Calculated properties

[PBEsol] tetragonal CoPd4Ni2Cu (P4mm): DOS near EF (about ±0.2 eV) = 1.213 states/eV per atom, spin polarization around the Fermi energy = -67.75 %, maximum local spin moment = 1.984 Bohr magnetons
[PBEsol] trigonal Cr5W4 (P-3m1): DOS near EF (about ±0.2 eV) = 0.647 states/eV per atom
[GAM] rhombohedral Hf2Ti2NbN5 (R-3m), -1.2% equibiaxial strain in (0001): DOS near EF (about ±0.2 eV) = 0.368 states/eV per atom
[r²SCAN] orthorhombic IrRh2Fe3Pt2 (Fmmm), with the lattice vectors of IrRh2Fe3Co2: DOS near EF (about ±0.2 eV) = 0.489 states/eV per atom, spin polarization around the Fermi energy = 7.11 %, maximum local spin moment = 3.093 Bohr magnetons
[HSE06] orthorhombic CaCd (Pnma): DOS near EF (about ±0.2 eV) = 0.602 states/eV per atom, Hill shear modulus = 14.58 GPa, Young's modulus (Voigt–Reuss–Hill average) = 37.41 GPa, Poisson's ratio (Voigt–Reuss–Hill average) = 0.283, polycrystalline longitudinal elastic wave velocity vl = 3.422 km s⁻¹, vt (polycrystal) = 1.883 km s⁻¹
[r²SCAN] rhombohedral Zr4C2NO (R-3m): DOS near EF (about ±0.2 eV) = 0.319 states/eV per atom
[AM05] hexagonal NbCuCo (P6_3/mmc): DOS near EF (about ±0.2 eV) = 0.710 states/eV per atom
[LDA] triclinic ZnSnGePAs (P1), -2% equibiaxial strain in (001): DOS near EF (about ±0.2 eV) = 0.054 states/eV per atom, energy relative to the unstrained structure = 7.780 meV/atom, mean biaxial stress (tension positive) = -3.054 GPa
[HSE06] tetragonal Co2B (I4/mcm): DOS near EF (about ±0.2 eV) = 0.202 states/eV per atom, spin polarization around the Fermi energy = -23.42 %, maximum local spin moment = 1.659 Bohr magnetons; vs measured: ordered moment 0.8 μB (tetragonal CuAl2-type, for Co)
[PBEsol] Au5AgSb (P4/mmm): DOS near EF (about ±0.2 eV) = 0.424 states/eV per atom
[LDA] Rb2NbBr6 (Fm-3m): DOS near EF (about ±0.2 eV) = 1.046 states/eV per atom
[r2SCAN+SOC] Y3ScGeBiSe2 (Pm), on the lattice of Y3ScGeBiTe2: DOS near EF (about ±0.2 eV) = 0.331 states/eV per atom
[optB86b-vdW] A15 V3Pd (Pm-3n), +3.6% shear strain between [110] and [001]: DOS near EF (about ±0.2 eV) = 1.618 states/eV per atom
[LDA] monoclinic HfZr3Ni2Ge2Si2 (Cm), P = 5 GPa: DOS near EF (about ±0.2 eV) = 0.571 states/eV per atom
[vdW-DF-cx] infinite-layer LaNiO2, P = 5 GPa: DOS near EF (about ±0.2 eV) = 0.316 states/eV per atom, ⟨vF⟩ = 4.738 10⁵ m/s, maximum local spin moment = 0.000 Bohr magnetons
[PBEsol] tetragonal La2CuAu3In4 (P-4m2) (remark: doubtful): DOS near EF (about ±0.2 eV) = 0.588 states/eV per atom